PdS [P42/mmc] by DFT-PBEsol => volume 18.4 Å³ per atom [measured: PdS (P42/m): volume 17.07 Å³/atom (diffraction)]
TaWS4 [#187] by PBE+D3(BJ) => volume 18.1 Å³ per atom
LaFe3Si2 [#191], +2.4% (0001) biaxial strain by rSCAN => net magnetic moment μ 0.00 μB per atom
defect pyrochlore AgTaO3 by PW91 => electron effective mass 0.42 m0
Ca2PbO4 [#55] by PBE0@PBE => calculated direct gap Eg,dir 3.693 eV
4H-Ag by MACE-MPA-0 (machine-learned potential) => G_Hill 26.85 GPa, Young's modulus E in the Hill approximation 72.54 GPa, elastic modulus C11 120.0 GPa, elastic modulus C12 70.81 GPa, elastic modulus C13 52.27 GPa, elastic modulus C33 139.4 GPa [measured: Ag (Fm-3m): shear modulus 30.3 GPa (293 K, isotropic aggregate); Ag (fcc, Fm-3m): Young's modulus 76 GPa (annealed)]
In2O3 [#160] by optB88-vdW => volume 14.0 Å³ per atom [measured: In2O3 (R-3c): volume 12.61 Å³/atom (diffraction)]
ordered W0.5Mo0.5SSe [#156], +3% (0001) biaxial strain by GFN1-xTB (tight binding) => volume 19.2 Å³ per atom
chalcopyrite ZnSnP2 [#122], under uniaxial strain of -3% in the [001] direction by DFT-PBEsol => volume 22.1 Å³ per atom
Pd4Au3Ag2Cd3 [P-3m1] by DFT (LDA) => average DOS within approximately ±0.4 eV of the Fermi level 0.331 states/eV per atom
GeS [#194] by rev-vdW-DF2 => volume 20.3 Å³ per atom [measured: GeS (Pnma): volume 20.48 Å³/atom (diffraction)]
AuSbSSe [#160], at 1 GPa by DFT-PBEsol (remark: doubtful: the gap is so narrow that the bands may be inverted) => hole effective mass (harmonic mean over directions) 0.454 m0
K2SeBr6 [Fm-3m] by PBE+D3 => electron effective mass 0.35 m0
ordered CdS0.8Se0.2 [#160] by Stillinger-Weber (force field) => volume 25.4 Å³ per atom
CuBiOTe [#129], under uniaxial strain of -3% in the [001] direction by DFT-PBE => cell parameter a 4.095 Å, unit-cell parameter c 9.450 Å, density 8.720 g/cm³, average distance from each atom to its closest neighbor 2.518 Å, minimum first-shell distance around Bi 2.376 Å, longest center-to-vertex distance in the Bi coordination polyhedron 2.376 Å [measured: unstrained CuBiOTe (P4/nmm): a = 4.039, c = 9.527 Å (293 K, neutron powder diffraction)]
HfZr2S6 [I4/mmm] by MACE-MPA-0 (machine-learned potential) => elastic modulus C11 119.6 GPa, elastic modulus C12 119.5 GPa, elastic modulus C13 70.45 GPa, elastic modulus C33 169.9 GPa, elastic modulus C44 0.78 GPa
Zn3GeO4 [R3m], +1.5% biaxial strain in the (0001) plane by rev-vdW-DF2 (remark: doubtful: the gap is so narrow that the bands may be crossed or inverted) => calculated bandgap 0.08 eV
CrB-type CaSi by DFT-PBE => average DOS within approximately ±0.2 eV of the Fermi level 0.452 states/eV per atom
ordered Hf0.5Zr1.5CrN3 [#164] by DFT-PBEsol => ΔEf -1.19 eV/atom
Ba3GaPO7 [P63mc] by DFT-PBE => electron effective mass 0.49 m0
LaIrGe3 [#107] by r2SCAN+rVV10 => average DOS within approximately ±0.2 eV of the Fermi level 0.270 states/eV per atom
ScRuPd [#74] by MACE-MPA-0 (machine-learned potential) => bulk elastic modulus 145 GPa
Ti [#225] by CHGNet 0.3.0 (machine-learned potential) => bulk elastic modulus 84 GPa [measured: Ti (P63/mmc): bulk modulus 108 GPa (polycrystal, annealed, commercial purity)]
Cd3Zn2S3Se2 [R3m] by DFT (LDA) => electron effective mass 0.10 m0
hexagonal close-packed Os, under uniaxial strain of -1% in the [11-20] direction by DFT-PBEsol => volume 13.8 Å³ per atom [measured: unstrained Os (P63/mmc): volume 13.98 Å³/atom (diffraction)]
TaMoW2 [P2/m] by DFT-PBEsol => volume 16.0 Å³ per atom
monoclinic WO3 [#14], under uniaxial strain of +2% in the [010] direction by HSE06@PBE => calculated direct gap Eg,dir 3.010 eV [measured: unstrained WO3 (P21/c): smallest direct gap 3.5 eV (direct optical gap, photoelectrochemical)]
Si4GeC3 [#215], +1% (001) biaxial strain by CHGNet 0.3.0 (machine-learned potential) => E_strain 1.142 meV per atom, average of the two in-plane principal stresses (tension taken as positive) 1.511 GPa
VPtTe4 [#12], -2.25% [001] uniaxial strain, lateral dimensions fixed by PBE+D3(BJ) => calculated bandgap 0.00 eV
GaSb, under uniaxial strain of +1% in the [110] direction by MACE-MPA-0 (machine-learned potential) => frequency of the lowest Γ-point optical mode (negative values denote imaginary frequencies) 197.7 cm^-1
L12 ZnPt3 [#221] by WC => average DOS within approximately ±0.4 eV of the Fermi level 0.800 states/eV per atom
SnBi4Te7 [#164] by rev-vdW-DF2 => volume 34.3 Å³ per atom